First-principles data

Q: What does r²SCAN give for KBe2BO3F2 in R32 (-1.5% biaxial strain in the (10-10) plane)?
A: The energy relative to the unstrained cell is 2.277 meV/atom and the mean in-plane stress, positive in tension is -2.131 GPa.

Q: What does r2SCAN+D3(BJ)-ATM give for CaMg₂CdO₄ in Cmmm, orthorhombic (under biaxial strain of +3% in the (001) plane) (remark: without LO-TO splitting)?
A: The highest zone-center phonon is 565 cm⁻¹.

Q: What does HSE give for NbCoNiAl in F-43m, cubic (+2% strain along the [111] axis, no transverse cell relaxation)?
A: The calculated band gap is 0.00 eV.

Task: estimate the HSEsol result for In4GaAs4Sb in R3m.
Answer: volume 27.8 Å³ per atom

Task: estimate the GGA-PBEsol result for AlB2-type HfB₂ in P6/mmm, hexagonal (uniaxially strained by +1% along [1-100]).
Answer: calculated band gap 0.00 eV
Experimentally, unstrained HfB2 (P6/mmm) has a band gap of 0 eV (a metal, no gap).

Q: What does SevenNet-0 (machine-learned potential) give for Na₂SnCl₅F in Cm, monoclinic (remark: doubtful: the cell and its end members may not have kept one structure)?
A: The energy of mixing from Na2SnF6 and Na2SnCl6 in the P-31m structure is 13.53 meV/atom.

Q: What does HSE give for ScRh₂Cu in P4/mmm, tetragonal?
A: The density of states within about 0.2 eV of the Fermi level is 0.754 states/eV per atom, the mean Fermi velocity is 3.796 10⁵ m/s, the shear modulus (Hill average) is 58.42 GPa, the Young's modulus (Hill average) is 157.1 GPa, the elastic constant C11 is 220.3 GPa and the elastic constant C12 is 131.3 GPa.

Q: What does r²SCAN give for SnSi₅ in I-4m2, tetragonal?
A: The calculated band gap is 0.46 eV.

Task: estimate the N12 result for ScPdSi in P6₃/mmc, hexagonal.
Answer: volume 15.8 Å³ per atom

Q: What does HSE give for Rh₂CuAl in P4/mmm, tetragonal?
A: The formation energy is -0.66 eV per atom.

Q: What does GGA-PBEsol give for La₃Cd₂ in I4/mmm, tetragonal?
A: The volume is 29.3 Å³ per atom.

Task: estimate the HSE result for BaCdF₄ in Cmc2₁, orthorhombic (at the lattice parameters of BaMgF₄).
Answer: calculated band gap 6.42 eV

Task: estimate the r²SCAN result for NaICl₆ in R-3, rhombohedral.
Answer: formation energy -0.69 eV per atom

Task: estimate the GGA-PBEsol result for Ti₃NbCo₄Ni₂Al₂ in Cm, monoclinic.
Answer: density of states within about 0.4 eV of the Fermi level 0.882 states/eV per atom, shear modulus (Hill average) 60.47 GPa, Young's modulus (Hill average) 163.5 GPa, highest zone-centre vibration of the computed cell 343.3 cm⁻¹, Poisson's ratio (Hill average) 0.352 and longitudinal speed of sound in a polycrystal 6.144 km/s

Task: estimate the r²SCAN result for BaCaZnBi₂ in Cmc2₁, orthorhombic.
Answer: formation energy -0.88 eV per atom

Task: estimate the LDA result for Zn2Cd3S3Se2 in R3m.
Answer: calculated smallest direct gap 0.580 eV

Q: What does GGA-PBEsol give for SnCd₃SeTe₃ in R3m, rhombohedral?
A: The density of states within about 0.2 eV of the Fermi level is 0.160 states/eV per atom.

Q: What does r²SCAN give for NaLiSeO₄ in I-4, tetragonal?
A: The lowest optical phonon at the zone centre (negative if imaginary) is 122.2 cm⁻¹.

Q: What does GGA-PBEsol give for Ruddlesden-Popper Sr₂TiO₄ in I4/mmm, tetragonal (+4.5% shear, axes [100] and [001])?
A: The energy relative to the unstrained cell is 5.946 meV/atom and the shear stress is 3.160 GPa.

Task: estimate the GGA-PBEsol result for NbRh in P2/m, monoclinic (at 9 gigapascals).
Answer: volume 14.8 Å³ per atom
In the lab, NbRh (P4/mmm) at ambient pressure shows a volume of 15.38 Å³/atom (diffraction).

Q: What does r²SCAN give for VAlO₃ in R-3, rhombohedral?
A: The magnetic moment is 0.40 μB per atom.

Q: What does GGA-PBEsol give for MgTl₂SiTe₄ in I-42m, tetragonal (uniaxially strained by +1.5% along [100])?
A: The energy relative to the unstrained cell is 0.562 meV/atom and the uniaxial stress, positive in tension is 0.394 GPa.

Task: estimate the HSE result for ZrTiNb₂Si₂ in P4mm, tetragonal.
Answer: volume 17.2 Å³ per atom

Task: estimate the GGA-PBEsol result for BaSrZnSb2 in Cmc21.
Answer: lowest optical phonon at the zone centre (negative if imaginary) 51.38 cm⁻¹, mean lattice thermal conductivity at 300 K 1.414 W/(m K) and mean lattice thermal conductivity at 300 K with a single isotope of each element 1.419 W/(m K)

Q: What does r2SCAN+D3(BJ) give for Ti₃Zn₂In in Cmmm, orthorhombic?
A: The magnetic moment is 0.49 μB per atom.

Q: What does MACE-MPA-0 (machine-learned potential) give for GaBP₂ in R3m, rhombohedral (under biaxial strain of +1.5% in the (10-10) plane)?
A: The energy relative to the unstrained cell is 4.211 meV/atom and the mean in-plane stress, positive in tension is 2.799 GPa.

Task: estimate the GGA-PBEsol result for ZnSiN₂ in R-3m, rhombohedral (+1% strain along the [11-20] axis, no transverse cell relaxation).
Answer: energy relative to the unstrained cell 1.179 meV/atom and uniaxial stress, positive in tension 5.257 GPa

Task: estimate the LDA result for Bi2O2Se in I4/mmm.
Answer: calculated smallest direct gap 1.311 eV

Q: What does MACE-MPA-0 (machine-learned potential) give for PtCu₂Al in I-4m2, tetragonal (at the lattice parameters of PtNi₂Al) (remark: without LO-TO splitting)?
A: The highest zone-center phonon is 301 cm⁻¹.

Q: What does HSE give for CaMn₂As₂ in P-3m1, trigonal (remark: not the ground state)?
A: The magnetic moment is 2.00 μB per atom.

Task: estimate the MS2 result for Cs3RbS2 in P-4m2 (at 1.5 GPa).
Answer: volume 40.2 Å³ per atom

Task: estimate the GGA-PBEsol result for TiGeO4 in I-4m2 (-1% biaxial strain in the (001) plane).
Answer: lowest optical phonon at the zone centre (negative if imaginary) 192.8 cm⁻¹, mean lattice thermal conductivity at 300 K 19.29 W/(m K), lattice thermal conductivity across the c axis at 300 K 22.09 W/(m K), lattice thermal conductivity along the c axis at 300 K 13.68 W/(m K) and mean lattice thermal conductivity at 300 K with a single isotope of each element 19.59 W/(m K)